First-principles data

At the r2SCAN level, Mn6GaGe [#123] (ε_biax = -1% in the (100) plane) shows a lattice constant c of 7.337 Å, a density of 7.437 g/cm³, a mean distance to the nearest neighbour of 2.622 Å, a shortest distance from Ge to its first shell of neighbours of 2.618 Å, a longest distance from Ge to its first shell of neighbours of 2.680 Å and a strain normal to the (100) plane of 0.886 %.
According to rev-vdW-DF2, W3VSe8 [#187] (ε_biax = +0.8% in the (10-10) plane) has a lattice constant c of 26.25 Å, a density of 8.181 g/cm³, a mean distance to the nearest neighbour of 2.531 Å, a shortest distance from V to its first shell of neighbours of 2.489 Å, a longest distance from V to its first shell of neighbours of 2.496 Å and a strain normal to the (10-10) plane of -0.253 %.
According to r2SCAN, Sc3Rh2Pt [P4/mmm] (remark: doubtful: the k-mesh, or the interpolation on it, may be too coarse) has a lattice constant c of 9.757 Å, a density of 8.748 g/cm³, a shortest distance from Rh to its first shell of neighbours of 2.794 Å and a longest distance from Rh to its first shell of neighbours of 2.798 Å.
According to r²SCAN+D3(BJ), C20H12N4S4 [#15] (remark: doubtful: two programs disagree under rVV10) has a lattice constant c of 18.15 Å. Measurements on C20H12N4S4 (C2/c) find a = 11.796, b = 8.562, c = 18.814 Å (single crystal, 293 K, single-crystal X-ray diffraction, on the paper's own axes).
At the HSE06+D3 level, carbon dioxide (CO2) [#136] (initial space group P42/mnm) shows a lattice constant c of 4.816 Å, a density of 1.607 g/cm³, a mean distance to the nearest neighbour of 1.162 Å and a shortest distance from C to another atom of 1.162 Å. Experiment gives CO2 (solid, Pa-3) a density of 1530 kg/m³ (194 K).
According to HSE06, anti-K2NiF4-type Ca4Bi2O (ε_biax = +4.5% in the (100) plane) has a lattice constant c of 17.30 Å, a density of 4.952 g/cm³, a mean distance to the nearest neighbour of 2.784 Å, a shortest distance from Ca to its first shell of neighbours of 2.323 Å, a longest distance from Ca to its first shell of neighbours of 2.835 Å and a strain normal to the (100) plane of -2.063 %. Experimentally, unstrained Ca4Bi2O (I4/mmm) has c = 16.505 Å.
At the r2SCAN level, Pd2Si [P-62m] (+2% biaxial strain in the (10-10) plane) shows a lattice constant c of 3.571 Å, a density of 9.334 g/cm³, a mean distance to the nearest neighbour of 2.448 Å, a shortest distance from Si to its first shell of neighbours of 2.389 Å, a longest distance from Si to its first shell of neighbours of 2.794 Å and a strain normal to the (10-10) plane of -2.648 %. Experiment gives unstrained Pd2Si (C22, P-62m) a = 6.49, c = 3.43 Å. Experiment gives unstrained Pd2Si (Fe2P type, P-62m) a density of 9.589 g/cm³ (X-ray density).
At the HSE06 level, MgCd2HgS4 [I-42m] (+1.6% uniaxial strain along [100]) shows a lattice constant c of 11.64 Å, a density of 4.810 g/cm³, a mean distance to the nearest neighbour of 2.492 Å, a shortest distance from Mg to its first shell of neighbours of 2.453 Å, a longest distance from Mg to its first shell of neighbours of 2.453 Å and a mean transverse strain of -0.654 %.